Simulation summary

crystal  symmetry  system  theory  remark  result  measured
Y₂Sc₃InN₆  Pm, #6  hafnium-for-scandium substitution (HfSc) (site 1 of 3), 1-in-6 replacement  HSE06  -  theoretical largest spacing between adjacent energy levels near the Fermi level 1.179 eV; theoretical energy gap between occupied and unoccupied states 0.000 eV  -
SrSnF₆  P312, #149  -  PBEsol  -  theoretical largest spacing between adjacent energy levels near the Fermi level 5.609 eV; theoretical energy gap between occupied and unoccupied states 5.609 eV  -
Ba₂Lu₂O₅  P4/mmm, #123  sulfur-for-oxygen substitution (SO) (6-fold site), 1-in-20 replacement  HSE06  -  theoretical largest spacing between adjacent energy levels near the Fermi level 3.128 eV; theoretical energy gap between occupied and unoccupied states 3.128 eV  -
Cd₈S₅SeTe₂  Pmm2, #25  phosphorus-for-tellurium substitution (PTe), 1-in-4 replacement  HSE06  doubtful  theoretical largest spacing between adjacent energy levels near the Fermi level 0.856 eV; total magnetization of the cell 1 Bohr magnetons  -
Y₃SbO₇  Cmcm, #63  iridium-for-antimony substitution (IrSb), 1-in-4 replacement  PBEsol  -  theoretical largest spacing between adjacent energy levels near the Fermi level 1.880 eV; theoretical energy gap between occupied and unoccupied states 0.129 eV  -
Cs₃MnI₅  I4/mcm, #140  neutral iodine monovacancy (VI) (next to 1 Mn), 36-atom simulation cell  DD-RSH-CAM  -  theoretical largest spacing between adjacent energy levels near the Fermi level 3.817 eV; total magnetization of the cell 19 Bohr magnetons; highest spin magnetic moment among all atomic sites 4.732 Bohr magnetons  -
ZrSn₂S₂Se₄  -  arsenic-for-selenium substitution (AsSe) (site 4 of 4) in a sheet, 1-in-12 replacement  LDA  -  theoretical largest spacing between adjacent energy levels near the Fermi level 0.226 eV; theoretical energy gap between occupied and unoccupied states 0.000 eV  -
Hf3Sn2S7Se3  P3m1  As substituting for Se (site 3 of 3), 1 in 9  B3PW91  -  theoretical largest spacing between adjacent energy levels near the Fermi level 0.352 eV; theoretical energy gap between occupied and unoccupied states 0.000 eV  -
BaHSI  P63mc  -  RS-DDH  -  theoretical largest spacing between adjacent energy levels near the Fermi level 5.949 eV; theoretical energy gap between occupied and unoccupied states 5.949 eV  -
cubic hafnium pyrovanadate  Pa3̄, #205  zirconium-for-vanadium substitution (Zr(V)), 1-in-8 replacement  HSEsol  -  theoretical largest spacing between adjacent energy levels near the Fermi level 3.291 eV; theoretical energy gap between occupied and unoccupied states 0.591 eV; total magnetization of the cell 1 Bohr magnetons; highest spin magnetic moment among all atomic sites 0.295 Bohr magnetons  -
InAl₇P₂As₆  Pm, #6  -  RS-DDH  -  theoretical largest spacing between adjacent energy levels near the Fermi level 2.120 eV; theoretical energy gap between occupied and unoccupied states 2.120 eV  -
FrAuCl3  I4/mmm  -  HSEsol  -  theoretical largest spacing between adjacent energy levels near the Fermi level 1.814 eV; theoretical energy gap between occupied and unoccupied states 1.629 eV  -
Ga₅AlPSb₅  P1, #1  arsenic-for-antimony substitution (AsSb) (site 5 of 5), 1-in-10 replacement  HSE06  -  theoretical largest spacing between adjacent energy levels near the Fermi level 0.502 eV; theoretical energy gap between occupied and unoccupied states 0.502 eV  -
tugtupite (Na₄BeAlSi₄O₁₂Cl)  -  neutral silicon monovacancy (VSi), 46-atom simulation cell  HLE17  doubtful  theoretical largest spacing between adjacent energy levels near the Fermi level 2.887 eV; theoretical energy gap between occupied and unoccupied states 0.884 eV  -
kesterite CZGS  I4̄, #82  titanium-for-zinc substitution (TiZn), 1-in-4 replacement  HSE06  doubtful  theoretical largest spacing between adjacent energy levels near the Fermi level 0.896 eV  undoped Cu2ZnGeS4 (kesterite, I-4): optical gap 1.85 eV (powder, 298 K, direct-transition Tauc plot, synthesized with 5% sulfur excess, diffuse reflectance)
BaGa4O7  Pmn21  Zn substituting for Ga (site 2 of 2), 1 in 16  evGW0@r2SCAN  -  theoretical largest spacing between adjacent energy levels near the Fermi level 3.261 eV  -
HgIn₄P₄S  R3m, #160  arsenic-for-sulfur substitution (AsS), 1-in-4 replacement  r2SCAN  doubtful: the moment doesn't fit the electron count, so bands are partly filled on this k-mesh  theoretical largest spacing between adjacent energy levels near the Fermi level 0.583 eV; theoretical energy gap between occupied and unoccupied states 0.000 eV  -
CaSnO₃ (calcium tin oxide)  R3̄, #148  platinum-for-tin substitution (PtSn), 1-in-8 replacement  r2SCAN  -  theoretical largest spacing between adjacent energy levels near the Fermi level 2.986 eV; theoretical energy gap between occupied and unoccupied states 2.986 eV  undoped CaSnO3 (R-3): band gap 4.4 eV (powder, optical absorption)
ordered In₀.₅Al₀.₅P  Aem2, #39  -  r2SCAN  -  theoretical largest spacing between adjacent energy levels near the Fermi level 1.860 eV; theoretical energy gap between occupied and unoccupied states 1.860 eV  In0.5Al0.5P (alloy, F-43m): smallest direct gap 2.61 eV (film, 6e+17 carriers per cm³, p-type cladding layer in laser structure, photoreflectance)
Ba₂ZnNAs  P2₁/m, #11  aluminum-for-zinc substitution (AlZn), 1-in-8 replacement  PBEsol  -  theoretical largest spacing between adjacent energy levels near the Fermi level 0.556 eV; theoretical energy gap between occupied and unoccupied states 0.000 eV  -
La₂YLuO₆  P2₁/c, #14  titanium-for-lutetium substitution (TiLu), 1-in-4 replacement  DD-PBE0  doubtful  theoretical largest spacing between adjacent energy levels near the Fermi level 3.255 eV  -
Zn4SSe3  Cm  -  HSE12+SOC  -  theoretical largest spacing between adjacent energy levels near the Fermi level 2.671 eV; theoretical energy gap between occupied and unoccupied states 2.671 eV  -
Sr₂SnO₄ (strontium orthostannate)  Cmce, #64  tantalum-for-tin substitution (TaSn), 1-in-4 replacement  TASK  -  theoretical largest spacing between adjacent energy levels near the Fermi level 4.548 eV; theoretical energy gap between occupied and unoccupied states 0.000 eV  undoped Sr2SnO4 (Cmce): optical gap 4.6 eV (roughly, at an unstated temperature, by optical absorption)
InGa₃Se₂S₂  P3̄m1, #164  -  rev-vdW-DF2  -  theoretical largest spacing between adjacent energy levels near the Fermi level 0.850 eV; theoretical energy gap between occupied and unoccupied states 0.850 eV  -
GaAl₂P₂As  Cm, #8  neutral phosphorus monovacancy (VP) (next to 3 Al and 1 Ga), 36-atom simulation cell  PBEsol  -  theoretical largest spacing between adjacent energy levels near the Fermi level 0.921 eV; theoretical energy gap between occupied and unoccupied states 0.000 eV  -
NaSrLaBr₆  P3, #143  neutral native lanthanum interstitial (Laᵢ), 27-atom simulation cell  HSE06  -  theoretical largest spacing between adjacent energy levels near the Fermi level 3.872 eV; theoretical energy gap between occupied and unoccupied states 0.311 eV; total magnetization of the cell 3 Bohr magnetons; highest spin magnetic moment among all atomic sites 0.743 Bohr magnetons  -
AgS₂  P2/c, #13  -  r2SCAN+D4  -  theoretical largest spacing between adjacent energy levels near the Fermi level 0.931 eV; theoretical energy gap between occupied and unoccupied states 0.000 eV  -
MnNiF₆  R3̄, #148  -  r2SCAN  -  theoretical largest spacing between adjacent energy levels near the Fermi level 1.885 eV; theoretical energy gap between occupied and unoccupied states 1.885 eV  -
β-mercury tetraborate  -  neutral oxygen monovacancy (VO) (site 1 of 4), 48-atom simulation cell  HSE06  doubtful: the moment doesn't fit the electron count, so bands are partly filled on this k-mesh  theoretical largest spacing between adjacent energy levels near the Fermi level 2.697 eV; theoretical energy gap between occupied and unoccupied states 0.000 eV; total magnetization of the cell 1 Bohr magnetons; highest spin magnetic moment among all atomic sites 0.430 Bohr magnetons  -
monoclinic Y2O3  C2/m  Ba substituting for Y (site 2 of 3), 1 in 12  PBEsol0  -  theoretical largest spacing between adjacent energy levels near the Fermi level 3.362 eV; theoretical energy gap between occupied and unoccupied states 2.768 eV; total magnetization of the cell 1 Bohr magnetons; highest spin magnetic moment among all atomic sites 0.504 Bohr magnetons  undoped Y2O3 (Ia-3): band gap 5.6 eV (approximate)
Ba₇F₁₂Cl₂  P6̄, #174  -  N12-SX  -  theoretical largest spacing between adjacent energy levels near the Fermi level 7.715 eV; theoretical energy gap between occupied and unoccupied states 7.715 eV  -
triclinic copper(II) tungstate  -  -  HSE06  not the ground state  theoretical largest spacing between adjacent energy levels near the Fermi level 2.928 eV; theoretical energy gap between occupied and unoccupied states 2.928 eV; highest spin magnetic moment among all atomic sites 0.781 Bohr magnetons  band gap 2.25 eV, ordered moment 0.67 μB (for Cu)